Compound, Symmetry, System, Functional, Remark, Result, observed
ordered Al0.5Sc0.5N, "C2/m, No. 12", ε_biax = +3% in the (100) plane, r²SCAN, -, εs 124, -
Y2GaGe, "Amm2, No. 38", -, PET-MAD-S 1.6 (machine-learned potential), -, min. optical phonon freq. at Γ (imag. as negative) 91.92 1/cm, -
ZrTiNbN3, "P3m1, No. 156", -, HSE06, -, mean atomic volume 11 Å³ per atom, -
ordered Cd0.4Zn0.6S0.2Te0.8, "R3m, No. 160", -, Stillinger-Weber (force field), -, stiffness matrix element C44 21.13 GPa; Poisson's ratio from the Hill-averaged bulk and shear moduli 0.321, -
CaIrCoSi2, "I-4m2, No. 119", -, HSE06, -, min. optical phonon freq. at Γ (imag. as negative) 185.4 1/cm, -
HfRh2Cu, "P4/mmm, No. 123", -, r²SCAN+SOC, -, electronic DOS in a window of about ±0.2 eV centered on the Fermi energy 0.826 states/eV per atom, -
Mg2SnO4, "Pbam, No. 55", -, r²SCAN, without LO-TO splitting, maximum zone-center phonon frequency (no LO-TO splitting) 704 1/cm, -
ordered Hg0.75Mg0.25S0.5Se0.5, "Cmm2, No. 35", -, r²SCAN, -, formation energy from the elements -0.6 eV per atom, -
NaH2I, "Pmmn, No. 59", -, r²SCAN, -, D_calc 2.384 g/cm^3; mean nearest-neighbor separation 1.957 Å; length of lattice vector a 4.467 Å; b-axis lattice constant 4.487 Å, -
YAlPAs, "P3m1, No. 156", -, PBEsol, -, "relative permittivity εr (electronic contribution, averaged over directions) 9.393; static refractive index n(0) averaged over directions 3.065", -
LiYAuAl, "F-43m, No. 216", -, r²SCAN, -, me* 0.51 m_0, -
Al2S2Se, "Imm2, No. 44", -, r²SCAN, -, hole eff. mass (directional harmonic avg.) 0.816 m_0; shear modulus (VRH average) 23.50 GPa; isotropic Young's modulus in the Voigt–Reuss–Hill (VRH) scheme 57.84 GPa; Poisson's ratio from the Hill-averaged bulk and shear moduli 0.231; polycrystalline P-wave velocity 4.838 km s⁻¹, -
In2O3, "Pnma, No. 62", -, PBEsol, -, mean atomic volume 12 Å³ per atom, In2O3 (R-3c): volume 12.61 Å³/atom (diffraction)
ordered In0.5Al0.5P, "P-4m2, No. 115", ε_biax = +3% in the (001) plane, AM05, -, computed band gap 1.6 eV, "In0.5Al0.5P (zincblende random alloy, F-43m): smallest direct gap 2.6 eV (film, low-temperature optical absorption)"
ordered LiCl0.5I0.5, "I-42d, No. 122", -, r²SCAN, -, mean atomic volume 26 Å³ per atom, -
Zr3NiPdCuAl3, P-6, -, PBEsol, -, stiffness matrix element C33 173.9 GPa; stiffness matrix element C44 91.93 GPa; Poisson's ratio from the Hill-averaged bulk and shear moduli 0.316; polycrystalline P-wave velocity 5.809 km s⁻¹; isotropic aggregate VS 3.012 km s⁻¹; Debye temperature from elastic constants 395.3 K, -
Ti2PtAg, "P4/mmm, No. 123", -, r²SCAN, -, formation energy from the elements -0.4 eV per atom, -
V2Cu3Ir3, "P-6m2, No. 187", keeping the V2Ru3Ir3 lattice, PBEsol, -, bulk resistivity at room temperature 45 μΩ cm, -
TaNbCu3Ag3, P4mm, -, PET-OMAD-S (machine-learned potential), -, stiffness matrix element C44 81.22 GPa; Poisson's ratio from the Hill-averaged bulk and shear moduli 0.372; polycrystalline P-wave velocity 4.387 km s⁻¹; isotropic aggregate VS 1.978 km s⁻¹; Debye temperature from elastic constants 270.1 K, -
GaAl6Sb3As4, C2/m, -, HSE06, -, electronic DOS in a window of about ±0.4 eV centered on the Fermi energy 0.281 states/eV per atom, -
Zr2AuAl2, "P4/mbm, No. 127", -, PET-OMat-S (machine-learned potential), -, formation energy from the elements -0.6 eV per atom, -
CsNa2SbO4, "I-42m, No. 121", -, SevenNet-0+D3(BJ) (machine-learned potential), -, formation energy from the elements -1.7 eV per atom, -
In3AsS2Se4, "Cm, No. 8", -, rVV10, -, formation energy from the elements -0.4 eV per atom, -
SrZn2GaGe, "I4mm, No. 107", -, PBEsol, without LO-TO splitting, maximum zone-center phonon frequency (no LO-TO splitting) 223 1/cm, -